colquiriite-type lithium strontium aluminum fluoride / HSEsol / volume 12 Å³ per atom
MgS in F-43m / SCAN / volume 22 Å³ per atom [observed: MgS (Fm-3m): volume 17.61 Å³/atom (diffraction)]
chalcopyrite copper gallium ditelluride / r²SCAN+rVV10 / volume 27 Å³ per atom
SnGa$_4$S$_7$ in Pc / HSEsol / volume 23 Å³ per atom [observed: volume 22.91 Å³/atom (293 K, diffraction)]
LaNiO2 in P4/mmm / revPBE / volume 14 Å³ per atom
InCsCl$_3$ in I4/m / B3LYP / volume 36 Å³ per atom
B2 PdLu / r²SCAN0 / volume 20 Å³ per atom [observed: volume 19.91 Å³/atom (diffraction)]
Na$_2$IrO$_3$ (sodium iridate) in C2/m / r²SCAN0 / volume 11 Å³ per atom
Li$_2$B$_4$O$_7$ (dilithium tetraborate) in I4$_1$cd / BEEF-vdW / volume 10 Å³ per atom [observed: volume 8.85 Å³/atom (diffraction)]
CoB in Pnma / LAK / volume 8 Å³ per atom [observed: volume 7.86 Å³/atom (diffraction)]
BaMn2Sb2 in I4/mmm / RPBE / volume 29 Å³ per atom
Ag$_8$SiS$_6$ in Pna2$_1$ / revPBE (remark: it relaxed far from the starting structure) / volume 22 Å³ per atom [observed: volume 19.59 Å³/atom (diffraction)]
Zn$_2$MoO$_7$Se in P2$_1$ / HSEsol / volume 14 Å³ per atom [observed: volume 13.87 Å³/atom (293 K, diffraction)]
EuMnO$_3$ (europium manganite) in Pnma / r²SCAN / volume 11 Å³ per atom [observed: volume 11.67 Å³/atom (diffraction)]
rock-salt BaO in Fm-3m / LAK / volume 22 Å³ per atom
IrS$_2$ (iridium(IV) sulfide) in Pnma / optB86b-vdW / volume 17 Å³ per atom [observed: volume 16.54 Å³/atom (diffraction)]
FeK$_2$Ge$_3$Se$_8$ in P2$_1$ / GGA-PBE / volume 31 Å³ per atom [observed: volume 28.22 Å³/atom (153 K, diffraction)]
FeSi-type osmium monosilicide / vdW-DF-cx / volume 13 Å³ per atom [observed: volume 13.22 Å³/atom (diffraction)]
BiCuOSe (bismuth copper selenium oxide) in P4/nmm / vdW-DF-cx / volume 17 Å³ per atom
alpha-silver orthovanadate / PBE+D3 / volume 14 Å³ per atom [observed: volume 14.58 Å³/atom (100 K, diffraction)]
tetragonal stannous oxide / DFT-LDA / volume 17 Å³ per atom [observed: volume 17.46 Å³/atom (diffraction)]
AlNiY in P$\bar{6}$2m / GGA-PBE / volume 18 Å³ per atom
AlBr$_3$ (aluminium bromide) in P2$_1$/c / PET-OMat (a learned potential that was trained on PBE), at its own relaxed structure and not DFT's / volume 47 Å³ per atom [observed: volume 34.16 Å³/atom (293 K, diffraction)]
spinel Sc$_2$CdS$_4$ / rVV10 / volume 23 Å³ per atom
VAlTe$_2$O$_8$ in P2$_1$/c / r²SCAN+D4 / volume 13 Å³ per atom [observed: volume 13.05 Å³/atom (298 K, diffraction)]
T1-pentamolybdenum trisilicide / r²SCAN+D4 / volume 14 Å³ per atom [observed: volume 14.17 Å³/atom (diffraction)]
BaB$_6$ (barium boride) in Pm$\bar{3}$m / r²SCAN / volume 11 Å³ per atom [observed: volume 11.11 Å³/atom (diffraction)]
skutterudite iridium triantimonide / revPBE+D3 / volume 25 Å³ per atom [observed: volume 24.73 Å³/atom (diffraction)]
Ti$_5$Ge$_3$ in P6$_3$/mcm / r²SCAN-L / volume 16 Å³ per atom [observed: volume 16.06 Å³/atom (diffraction)]
CsBi$_4$Te$_6$ (caesium bismuth telluride) in C2/m / DFT-LDA / volume 35 Å³ per atom [observed: volume 36.49 Å³/atom (293 K, diffraction)]
CoLaGe$_3$ in I4mm / r²SCAN0 / volume 18 Å³ per atom [observed: volume 18.67 Å³/atom (diffraction)]
NaGe$_3$P$_3$ in Pmc2$_1$ / vdW-DF2 / volume 25 Å³ per atom [observed: volume 22.51 Å³/atom (93 K, diffraction)]